Experimentally, InRh (Pm-3m) has a volume of 16.32 Å³/atom (diffraction).
Task: estimate the MACE-MPA-0 (machine-learned potential) result for B2 InRh.
Answer: volume 17.0 Å³ per atom

Q: What does r²SCAN give for AlAuTi in P-6m2?
A: The lowest optical phonon at the zone centre (negative if imaginary) is 99.06 cm⁻¹, the resistivity from phonons at 300 K (in the basal plane) is 50.85 μΩ cm, the resistivity from phonons at 300 K (along c) is 21.62 μΩ cm, the electron-phonon coupling constant λ is 0.423 and the electrons' mean free path at 300 K is 4.242 nm.

Q: What does PBEsol give for alpha-AuTi?
A: The resistivity from phonons at 300 K (in the basal plane) is 12.45 μΩ cm, the resistivity from phonons at 300 K (along c) is 29.72 μΩ cm, the electron-phonon coupling constant λ is 0.228 and the electrons' mean free path at 300 K is 9.162 nm.

Task: estimate the SCAN+rVV10 result for Si2MoWO10 in P-1 (remark: doubtful: the cell and its end members may not have kept one structure).
Answer: energy of mixing from SiWO5 and SiMoO5 in the C2/c structure 0.377 meV/atom

Task: estimate the PET-OMAD-S (machine-learned potential) result for MgCu2SiS2TeSe in P1.
Answer: transverse speed of sound in a polycrystal 2.312 km/s and elastic Debye temperature 280.1 K

Q: What does r²SCAN give for Zr$_{6}$Si$_{2}$Al in P-62m (using the Zr$_{6}$Ga$_{2}$Al cell parameters)?
A: The mean distance to the nearest neighbour is 2.847 Å and the mean distance from the Si site to its 9 nearest neighbours is 2.925 Å.

Q: What does LDA give for Ti$_{2}$ScN in Cmmm?
A: The volume is 14.2 Å³ per atom.

Q: What does PET-MAD-S 1.6 (machine-learned potential) give for Al2PAs in P-4m2 (at 8 GPa)?
A: The volume is 19.8 Å³ per atom.

Task: estimate the LDA result for PtVS$_{3}$Te in P3m1.
Answer: net moment 0.17 μB per atom

Task: estimate the MACE-MPA-0 (machine-learned potential) result for InMn$_{2}$Y in R3m.
Answer: shear modulus (Hill average) 40.61 GPa, Young's modulus (Hill average) 104.0 GPa, elastic constant C11 136.0 GPa, elastic constant C12 61.82 GPa, elastic constant C13 50.23 GPa and elastic constant C33 116.4 GPa

Task: estimate the PBEsol result for ordered Cd$_{0.5}$Zn$_{0.5}$S$_{0.75}$Se$_{0.25}$ in Cmm2 (+3.6% [010] uniaxial strain, lateral dimensions fixed) (remark: without LO-TO splitting).
Answer: top optical phonon 279 cm⁻¹

Task: estimate the HSE06 result for Heusler SnRh$_{2}$Mn in Fm-3m.
Answer: density of states within about 0.2 eV of the Fermi level 0.243 states/eV per atom, spin polarisation near the Fermi level 72.06 % and largest spin moment on one atom 4.303 μB

Task: estimate the PBEsol result for In2AlP2Sb in P3m1.
Answer: volume 26.5 Å³ per atom

Task: estimate the HSE06 result for sodium hydroselenide (NaHSe) in R-3m.
Answer: calculated smallest direct gap 3.552 eV

Task: estimate the PET-OMat-S (machine-learned potential) result for Nb$_{4}$Ti$_{2}$CN$_{5}$ in P3m1.
Answer: elastic constant C44 119.2 GPa, Poisson's ratio (Hill average) 0.256, longitudinal speed of sound in a polycrystal 8.405 km/s, transverse speed of sound in a polycrystal 4.814 km/s and elastic Debye temperature 719.6 K

Task: estimate the PBEsol result for α-elemental tin (under an applied pressure of 1 GPa).
Answer: density of states within about 0.2 eV of the Fermi level 0.058 states/eV per atom